DFT results

Formula  Symmetry  System  measured  Functional  Remark  Result
TiSiO4  Cmmm  -1% uniaxial strain along [001]  -  DFT-PBE  -  unit cell dimension a 6.323 angstrom; unit-cell parameter b 6.372 angstrom; cell length c 2.777 angstrom; D$_{calc}$ 4.153 g/cm^3; average nearest-neighbor distance 1.837 angstrom; minimum first-shell distance around Si 1.810 angstrom
monoclinic FeCo$_{3}$Ni  Cm  (001) plane strained biaxially by -2.25%  -  EAM (force field)  -  E$_{strained}$ − E$_{unstrained}$ 7.476 meV atom⁻¹; average in-plane stress (tensile positive) -5.118 GPa
tetragonal Na$_{3}$VO$_{4}$  I-42m  lattice fixed to that of Ag$_{3}$VO$_{4}$  -  HSE06+D3(BJ)  -  computed E$_{g}$ 5.57 eV
orthorhombic HfGeO$_{4}$  Cmmm  (010) plane strained biaxially by -2.4%  -  DFT (LDA)  -  computed smallest direct gap 1.840 eV
orthorhombic ZrMoO$_{6}$  Pmm2  -  -  DFT-r2SCAN  -  density of states within about 0.2 eV of the Fermi energy 0.921 states/eV per atom
24R-ZnS  R3m  +2% uniaxial strain along [0001]  -  Stillinger-Weber (force field)  -  E$_{strained}$ − E$_{unstrained}$ 1.513 meV atom⁻¹; uniaxial normal stress (compression negative) 1.246 GPa
tetragonal K$_{2}$NaScF$_{6}$  P4/mmm  67% unlike-species pairs, P4/mmm ordering  -  DFT-PBE  -  E − E(Fm-3m ordering) 55.52 meV atom⁻¹
nordenskiöldine (CaB$_{2}$SnO$_{6}$)  -  external pressure of 8 GPa  -  DFT-PBE  -  change in cell volume -6.146 %
SrHfSb6  Cm  at 6 GPa  -  MACE-MPA-0 (machine-learned potential)  -  volume per atom 25.5 A^3/atom
tetragonal Na$_{2}$AgMnO$_{3}$  P4$_{2}$/mnm  -  -  PBE+U  -  largest local magnetic moment (spin contribution) 3.750 μ_B
cubic NiSi$_{2}$  Fm-3m  -  -  RPBE  -  elastic constant C$_{44}$ 66.37 GPa; polycrystalline Poisson's ratio ν (Hill average) 0.350; longitudinal sound velocity v$_{l}$ (polycrystalline) 6.552 km s⁻¹; transverse wave speed c$_{T}$ in a polycrystalline solid 3.144 km s⁻¹; Debye temperature from elastic constants 439.3 K
C15 CaNi$_{2}$  -  -  -  PET-OMAD-S (machine-learned potential)  -  volume per atom 14.7 A^3/atom
tetragonal Fe$_{6}$PtCo  P4/mmm  +3% biaxial strain in (110), no Poisson relaxation  -  MACE-MPA-0 (machine-learned potential)  -  E$_{strained}$ − E$_{unstrained}$ 28.92 meV atom⁻¹; average in-plane stress (tensile positive) 11.61 GPa
alpha-BiB$_{3}$O$_{6}$  C2  -  volume 11.13 Å³/atom (diffraction)  SevenNet-l3i5 (machine-learned potential)  doubtful: it relaxed to a cell whose proportions differ from the given one's by over 8%  volume per atom 12.3 A^3/atom
cubic perovskite BaTiO$_{3}$  -  uniaxially strained by +0.5% along [110]  unstrained BaTiO3 (Pm-3m): band gap 3.41 eV (thermal gap from high-temperature equilibrium conductivity (above 600 C), conductivity minimum vs PO2)  PBE0  -  computed smallest direct gap 3.901 eV
orthorhombic IrMoO$_{5}$  Amm2  (001) plane strained biaxially by -0.8%  -  DFT-PBEsol  -  longest O bond length in the first coordination shell 2.063 angstrom; lattice strain Δd/d$_{0}$ of the (001) planes 0.357 %